{"compound": "AsO2", "space_group": "Pnma", "method": "PBEsol+D3(BJ)", "remark": "doubtful: it includes the strain energy of another functional's geometry", "ΔHf [eV atom⁻¹]": -1.1, "experimental value": "As2O4 (phase not stated): formation enthalpy = -189.7 kcal/mol, or -1.371 eV/atom (298 K)"}
{"compound": "Pd5Ag", "space_group": "P4/mmm", "system": "(101) surface, 10.7 Å film", "method": "optB88-vdW", "remark": "doubtful: it includes the strain energy of another functional's geometry", "γ_surf [J/m^2]": 1.7}
{"compound": "TaVRuAl", "space_group": "F-43m", "system": "(110) surface, 4.4 Å film", "method": "r2SCAN meta-GGA", "γ_surf [J/m^2]": 2.5}
{"compound": "tetragonal Ca2LaNi (110) surface", "space_group": "P4mm", "system": "10.0 Å thick film", "method": "r2SCAN meta-GGA", "computed bandgap energy [eV]": 0.0}
{"compound": "L10 CoNi", "space_group": "P4/mmm", "system": "(110) surface, 3.4 Å film", "method": "DFT-LDA", "net magnetization [μ_B/atom]": 1.2}
{"compound": "Ba2Sr4Bi3O2", "space_group": "I4/mmm", "method": "MACE-MPA-0 (machine-learned potential)", "volume [Å3/atom]": 34}
{"compound": "tetragonal ordered YCu2Ga0.5Al1.5", "space_group": "P-4m2", "system": "silicon at the gallium position, 1/4 substitution", "method": "BEEF-vdW", "remark": "doubtful: it includes the strain energy of another functional's geometry", "ΔE_sub [eV]": -0.1}
{"compound": "Mg2Pd4Sn3", "system": "(001)-cut slab, ~9 Å thick ({0001} of the parent hexagonal lattice)", "method": "MVS", "work function Φ [eV]": 4.8}
{"compound": "Nb2GaC MAX phase", "space_group": "P63/mmc", "system": "Cd substituting for Ga, 1 in 8", "method": "vdW-DF-cx", "remark": "doubtful: it includes the strain energy of another functional's geometry", "ΔE_sub [eV]": 0.9}
{"compound": "monoclinic In3SnBi", "space_group": "P21/m", "method": "GGA-PBEsol", "min. optical phonon freq. at Γ (imag. as negative) [1/cm]": 22.30}
{"compound": "orthorhombic AgCu7", "space_group": "Cmmm", "system": "neutral silver monovacancy, supercell of 32 atoms, under copper-rich conditions", "method": "DFT-LDA", "remark": "doubtful: it includes the strain energy of another functional's geometry", "energy of formation [eV]": 1.9}
{"compound": "Ba2WO5", "space_group": "Pnma", "method": "HISS", "computed largest gap near EF [eV]": 5.134, "computed HOMO-LUMO gap [eV]": 5.134, "experimental value": "band gap = 3.9 eV (powder, UV-vis diffuse reflectance)"}